DFT results

According to r²SCAN+SOC, VPd3 (space group P4/mmm) has a volume of 14 Å³/atom. Experiment gives VPd3 (I4/mmm) a volume of 14.34 Å³/atom (diffraction).

According to PET-OMAD-S (machine-learned potential), SrMoIr (space group P4/nmm) has a shear modulus (Hill average) of 32.69 GPa, a Young's modulus (Hill average) of 85.79 GPa, an elastic constant C11 of 177.9 GPa, an elastic constant C12 of 82.89 GPa, an elastic constant C13 of 49.99 GPa and an elastic constant C33 of 67.63 GPa.

At the MACE-MPA-0 (machine-learned potential) level, Hf3SnO8 (space group No. 3) shows an energy of mixing from SnO2 and HfO2 in the Pbcn structure of 20.30 meV/atom.

At the DFT-LDA level, La4Cu2LiZnSi4 (space group Imm2) (remark: doubtful: it includes the strain energy of another functional's geometry) shows an energy of mixing from La2CuZnSi2 and La2CuLiSi2 in the P-6m2 structure of 0.974 meV/atom.